First-principles data

PET-OMat-S (machine-learned potential) run on CsCl-type MnHg (Pm-3m) finished: atomic volume = 18.5 Å^3/atom [measured: volume = 18.38 Å³/atom (diffraction)]
PET-OMat-S (machine-learned potential) run on intermetallic Fe2RuPd2Ni3 (Pmm2) finished: incompressibility = 145 GPa
PBEsol run on Cu3Au-type Ni3Mn finished: net magnetic moment μ = 1.17 μB/atom [measured: saturation moment per atom = 1.1 μB (Cu3Au type, 0 K, ordered)]
PBE run on BaNaZn2Ge2 (barium sodium zinc germanide) (P-6m2) finished: crystallographic density D_x = 4.992 g/cm³, average nearest-neighbor distance = 2.817 angstrom, lattice constant a = 4.453 angstrom, c = 8.452 angstrom, ⟨d_NN⟩ (Na site, 12-fold coordination) = 3.153 angstrom